First-principles data

HSE06 gives CuMnSc2C in P4/mmm, #123 (remark: not the ground state) a calculated band gap of 0.00 eV.
When C (diamond, Fd-3m) at ambient pressure is measured, the band gap is 5.45 eV (298 K). rev-vdW-DF2 predicts that rhombohedral graphite (C) in R-3m (at 8 GPa) has a calculated band gap of 0.00 eV.
r2SCAN gives HgMn4S4Te in Cm, #8 (at the lattice parameters of Cd4HgS4Te) a calculated band gap of 0.65 eV.
B1WC predicts that Al5InAsSb5 in P3m1, #156 has a calculated band gap of 1.32 eV.
Experimentally, Sr3SiO (Pnma) has an optical gap of 0.84 eV (from a Tauc plot for a direct gap, at room temperature, by diffuse reflectance, on a pressed powder). HSE06 gives Sr3SiO in Pnma a calculated band gap of 0.84 eV.
PBEsol gives Fe6Hf2B in Fm-3m, #225 a calculated band gap of 0.00 eV.
TPSS gives CrV2C2 in Cmc2_1, #36 a calculated band gap of 0.00 eV.
HSE06 predicts that W2NbTa3C3 in P3m1, #156 (ordered P3m1 structure with 0% unlike-atom pairs) has a calculated band gap of 0.00 eV.
GW (G₀W₀@r²SCAN) predicts that PbSrBa in P4/nmm, #129 (at the lattice parameters of BaCaPb) has a calculated band gap of 0.51 eV.
HSE06@PBE gives PtK2Br6 in P4/mnc, #128 a calculated band gap of 2.38 eV.
r²SCAN+rVV10 predicts that TiSi2C3 in P3m1 has a calculated band gap of 0.00 eV.
HSE03+SOC predicts that CuBaSO in Pmmm, #47 has a calculated band gap of 0.00 eV.
HSE06 gives FeRb2F5 in P4/mmm, #123 (+1.5% uniaxial deformation along [001]) (remark: doubtful: two programs disagree under PBEsol) a calculated band gap of 4.74 eV.
HSE06 predicts that Sn3Zn6In2Sr4Ge5 in Fmm2, #42 (at the lattice parameters of Sr4In2Au6Sn3Ge5) has a calculated band gap of 0.00 eV.
r2SCAN predicts that Ti6CrWFe4 in I4/mmm has a calculated band gap of 0.00 eV.
M05-2X predicts that Pb5SnS6 in P2/m, #10 has a calculated band gap of 2.26 eV.